DFT results

Experimentally, unstrained CdTe (F-43m) has a volume of 34.01 Å³/atom (diffraction).
Task: estimate the GGA-PBE result for zinc-blende CdTe in F-43m (-1% uniaxial strain along [111]).
Answer: volume 36.1 Å³ per atom

Q: What does mBJ give for Mg2ZnO3 in P-3m1?
A: The mean electron effective mass is 0.40 electron masses.

Task: estimate the GGA-PBEsol result for AlIn5P3As3 in P3m1, No. 156 ([11-20], [1-100] shear strain component = +5.4%).
Answer: energy relative to the unstrained cell 8.100 meV/atom and shear stress 1.843 GPa

Q: What does GGA-PBE give for CoNi3Ge2Si2 in Pm?
A: The calculated band gap is 0.00 eV.

Task: estimate the GGA-PBEsol result for CuAgO in Cmcm, No. 63.
Answer: longest distance from O to its first shell of neighbours 1.824 Å

Q: What does HSE06@PBE give for a 2D sheet of SnZrS4 (uniaxial strain εyy = +0.75%, y in-plane and ⊥ shortest lattice vector)?
A: The ionization potential is 7.11 eV.

Q: What does rev-vdW-DF2 give for Mn2Sb2Te5 in P-3m1 (+4.5% shear strain between [1-100] and [0001])?
A: The net magnetic moment is 1.07 μB per atom.

Task: estimate the GGA-PBE result for a 2D sheet of GaInSe2 (+4.8% in-plane biaxial strain).
Answer: electron affinity 5.05 eV

Task: estimate the PBE+D3 result for In2GaAlP4 in Pm (remark: doubtful: it includes the strain energy of another functional's geometry).
Answer: formation energy -0.70 eV per atom

In the lab, unstrained CrSi2 (C40 hexagonal, P6222) shows a band gap of 0.35 eV (indirect).
Q: What does GGA-PBEsol give for C40 chromium disilicide in P6222, No. 180 ([0001] axis strained by +3%, remaining dimensions unchanged)?
A: The calculated band gap is 0.36 eV.

Task: estimate the r²SCAN result for zinc-blende SnC in F-43m.
Answer: hole mass (harmonic mean over directions) 0.185 m_e, shear modulus (Hill average) 92.58 GPa, Young's modulus (Hill average) 226.5 GPa, elastic constant C11 216.2 GPa and elastic constant C12 96.62 GPa

Experiment gives unstrained KZnF3 (Pm-3m) a volume of 13.29 Å³/atom (diffraction).
Task: estimate the PET-OMat-S (machine-learned potential) result for cubic potassium trifluorozincate (uniaxial strain ∥ [001]: +1%).
Answer: volume 14.2 Å³ per atom

Task: estimate the PBE+D3(BJ) result for Bi4SSeTe4 in C2/m, No. 12 (6 GPa).
Answer: longest distance from S to its first shell of neighbours 2.927 Å and change in volume -10.33 %

Task: estimate the LAK result for PbZnAgMg in F-43m, No. 216.
Answer: density of states within about 0.2 eV of the Fermi level 0.436 states/eV per atom and mean Fermi velocity 11.01 10⁵ m/s

Task: estimate the MACE-MPA-0 (machine-learned potential) result for SnSi2O6 in C2, No. 5 (uniaxial strain ∥ [001]: +1%).
Answer: energy relative to the unstrained cell 0.304 meV/atom and uniaxial stress, positive in tension 0.657 GPa

Task: estimate the EAM (force field) result for Cu2Ni2Co in R-3m, No. 166 (biaxial ε∥ = -1.5%, (0001) plane).
Answer: energy relative to the unstrained cell 5.587 meV/atom and mean in-plane stress, positive in tension -5.469 GPa

Task: estimate the GGA-PBEsol result for Hf2BiKO6 in Amm2, No. 38.
Answer: longest distance from Hf to its first shell of neighbours 2.138 Å

Task: estimate the GGA-PBEsol result for Nb5N6 in P63/mcm, No. 193.
Answer: density of states within about 0.4 eV of the Fermi level 0.314 states/eV per atom

Q: What does PBE+D3(BJ) give for AlB7N8 in Imm2, No. 44 (8 GPa) (remark: doubtful)?
A: The mean electron effective mass is 0.99 electron masses.

When unstrained TiO2 (anatase, I41/amd) is measured, the static permittivity is 30.
Q: What does r2SCAN+D3(BJ) give for anatase titania (under biaxial strain of +2% in the (001) plane, other dimensions fixed)?
A: The static dielectric constant is 94.7.

Task: estimate the r²SCAN result for Hf3TiCN3 in P4mm (+2% biaxial strain in the (110) plane) (remark: doubtful).
Answer: energy relative to the unstrained cell 15.84 meV/atom

Task: estimate the PET-MAD-S 1.6 (machine-learned potential) result for Zn2ScTe3F in P-6m2, No. 187.
Answer: shear modulus (Hill average) 16.04 GPa, Young's modulus (Hill average) 44.63 GPa, elastic constant C11 100.0 GPa, elastic constant C12 65.40 GPa, elastic constant C13 42.23 GPa and elastic constant C33 116.7 GPa

Q: What does MACE-MPA-0 (machine-learned potential) give for NbTiN2 in P4/mmm, No. 123?
A: The volume is 10.3 Å³ per atom.

Q: What does r²SCAN give for cuprous fluoride (CuF) in P63mc, No. 186?
A: The formation energy is -1.10 eV per atom.

Q: What does PBEsol+SOC give for CsCl-type rubidium iodide (remark: doubtful)?
A: The hole mass (harmonic mean over directions) is 0.765 m_e.

Q: What does PBE+D3(BJ) give for InGaSeTe in R3m (+1% biaxial strain in the (0001) plane) (remark: without LO-TO splitting)?
A: The highest zone-center phonon frequency is 242 cm⁻¹.

Q: What does DFT-LDA give for Zn3InScO6 in R3m?
A: The calculated smallest direct gap is 1.079 eV.

Task: estimate the GGA-PBE result for Mg5S4Se in R3m.
Answer: formation energy -1.38 eV per atom

Task: estimate the r²SCAN result for CdPtAs2 in R3m (on the lattice of MgPtAs2).
Answer: density of states within about 0.2 eV of the Fermi level 0.509 states/eV per atom and mean Fermi velocity 6.166 10⁵ m/s

Q: What does r²SCAN give for yttrium platinum bismuthide (YPtBi) in F-43m, No. 216?
A: The bulk modulus is 97 GPa.

When GaP (F-43m) is measured, the highest zone-centre phonon is 364.8 cm⁻¹ (far-infrared ellipsometry).
Task: estimate the r²SCAN result for wurtzite gallium(III) phosphide in P63mc, No. 186 (remark: without LO-TO splitting).
Answer: highest zone-center phonon frequency 375 cm⁻¹

Q: What does GGA-PBE give for Pt2SbAs in P-6m2, No. 187 (biaxial ε∥ = +1%, (0001) plane)?
A: The mean Fermi velocity is 7.151 10⁵ m/s.